Calculated properties

## HfSi2CGe2 (space group Cm)
RPBE results
remark: doubtful: it includes the strain energy of another functional's geometry
enthalpy of formation: 0.19 eV per atom

## Sn2Pb5Si (space group P3m1)
RPBE results
remark: doubtful: it includes the strain energy of another functional's geometry
enthalpy of formation: 0.27 eV per atom

## spinel Ge3N4, uniaxially strained by -1.5% along [001]
DFT-PBEsol results
atomic volume: 10.0 Å^3/atom

## Bi4Te2Se (space group R-3m), uniaxially strained by -0.8% along [1-100]
PBE+D3(BJ) results
E(ε) − E(0): 0.306 meV/atom
tension-positive uniaxial stress: -0.383 GPa

## MnCoNi (space group P3m1), +1.5% (0001) biaxial strain
WC results
remark: doubtful
net magnetization: 0.34 μ_B/atom

## PtAgSn2 (space group P-3m1)
optB86b-vdW results
computed band gap Eg: 0.00 eV

## Sr3SnTi2O9 (space group Cmmm)
MACE-MPA-0 (machine-learned potential) results
lowest ω_opt(Γ) (< 0 if imaginary): -175.2 cm-1

## Sn3Se2Te (space group I4/mmm)
DFT-PBEsol results
atomic volume: 27.9 Å^3/atom

## VCoSi (space group F-43m), +3% uniaxial strain along [001], other dimensions held
DFT-PBE results
E(ε) − E(0): 10.95 meV/atom
tension-positive uniaxial stress: 8.667 GPa

## MgCdZn2Te4 (space group Pm)
HSE06@PBE results
computed band gap Eg: 1.89 eV

## Pb3VMnO8 (space group R3m)
DFT-PBEsol results
net magnetization: 0.15 μ_B/atom

## Sn6S (space group P-31c), -0.5% biaxial strain in the (0001) plane
GFN1-xTB (tight binding) results
E(ε) − E(0): 0.702 meV/atom
avg. in-plane stress (+ = tension): -1.353 GPa

## CdMg3S2Se2 (space group Cmm2), -0.75% (001) biaxial strain
DFT-PBEsol results
unit cell dimension a: 8.182 Å
lattice constant b: 8.193 Å
c: 5.889 Å
theoretical density: 3.427 g/cm³
mean NN distance: 2.491 Å
smallest first-neighbour distance of selenium: 2.551 Å

## Ga2TeS (space group R-3m)
PET-OMat-S (machine-learned potential) results
atomic volume: 22.3 Å^3/atom

## Sc7InN8 (space group P2/m)
DFT-PBE results
remark: doubtful
electron effective mass: 0.27 mₑ

## NbRu2IrO8 (space group Imm2), at 10 GPa
DFT-PBEsol results
atomic volume: 10.4 Å^3/atom

## LuNiFeO4 (space group R3m), +3.6% (0001) biaxial strain
DFT-PBE results
εzz (z normal to the (0001) plane): -3.911 %

## cubic ZrO2, at 6 GPa
DFT-PBEsol results
mean high-frequency relative permittivity: 5.847
isotropically averaged refractive index n(λ → ∞): 2.418
extraordinary minus ordinary refractive index: 0.000
lab value: ZrO2 (baddeleyite, P21/c) at ambient pressure: size of the birefringence 0.07 (single crystal, at 589 nm); ZrO2 (cubic, Fm-3m) at ambient pressure: electronic permittivity 4.8, refractive index 2.15 (probably yttria-stabilised)

## Zn2As3I (space group C2/c)
GLLB-SC results
mh* (harmonic average over directions): 0.491 mₑ

## trigonal Te (space group P3121), +1.5% biaxial strain in the (0001) plane, other dimensions held
PBEsol+D3 results
remark: without LO-TO splitting
top zone-centre optical mode: 129 cm-1
lab value: unstrained Te (trigonal, P3121): highest zone-centre phonon 140 cm⁻¹ (300 K, Raman scattering)

## HfTiN2 (space group P4/mmm), at 10 GPa
DFT-PBEsol results
(V − V0)/V0: -3.170 %

## La2AlRuO6 (space group P4/mmm), at 3 GPa
WC results
computed band gap Eg: 0.00 eV

## LaIr3GeSi (space group P6/mmm), -4.5% (0001) biaxial strain
DFT-PBEsol results
εzz (z normal to the (0001) plane): 3.388 %

## D03 Fe3Ga (space group Fm-3m)
PET-OMat-S (machine-learned potential) results
B0: 104 GPa